InNi2 [Fd-3m, #227] / HSE06 hybrid DFT (remark: without LO-TO splitting) / top zone-centre optical mode: 328 cm-1
AgNb2C [P63/mmc, #194] / PET-OMat-S (machine-learned potential) (remark: without LO-TO splitting) / top zone-centre optical mode: 644 cm-1
nickel ditelluride (NiTe2) [Pa-3, #205] / DFT (PBEsol) / heat of formation: -0.24 eV/atom [measured: NiTe2 (P-3m1): formation enthalpy -21 kcal/mol (298 K)]
VZr2N3 [Amm2, #38] / DFT (PBEsol) / compression modulus: 261 GPa
Zn2AuHf [Fm-3m, #225] / DFT (PBEsol) / cell volume per atom: 15.9 Å³/atom
InAlGa4N4SbP [Cm, #8] / r2SCAN meta-GGA / heat of formation: -0.23 eV/atom
ZrGeO4 [Cmmm], -3% biaxial strain in the (001) plane / GAM / theoretical E_gap: 1.52 eV
SnZnKRb [P21/m, #11], (001) plane strained biaxially by +1.2% / DD-r²SCANH / theoretical E_gap: 0.94 eV
SiGe3N4 [Pm] / PET-OMat-S (machine-learned potential) / transverse sound velocity v_t of the polycrystalline aggregate: 4.121 km/s / Debye temperature (elastic): 560.2 K
GaAuSe2 [I-42d, #122] / r2SCAN meta-GGA / cell volume per atom: 24.5 Å³/atom
B20 NiSi [P213], -2.4% uniaxial strain along [111] / HSEsol / cell volume per atom: 10.8 Å³/atom [measured: unstrained NiSi (Pnma): volume 12.15 Å³/atom (diffraction)]
Al4SnSiS2 [I-4] / r2SCAN meta-GGA / static dielectric constant κ: 13.2
ordered Na0.5Li0.5MgBN2 [C222, #21] / r2SCAN meta-GGA / average bond length from Na to its 4 closest atoms: 2.246 Å
YGaF6 [Fm-3m] / PET-MAD-S 1.6+D3(BJ) (machine-learned potential) / heat of formation: -3.67 eV/atom
NiRu2Ti [P4/mmm, #123] / DFT (PBEsol) / lowest ω_opt(Γ) (< 0 if imaginary): 147.9 cm-1
Zr2TiAu [P4/mmm] / r2SCAN meta-GGA / ρ(300 K): 63.8 uOhm cm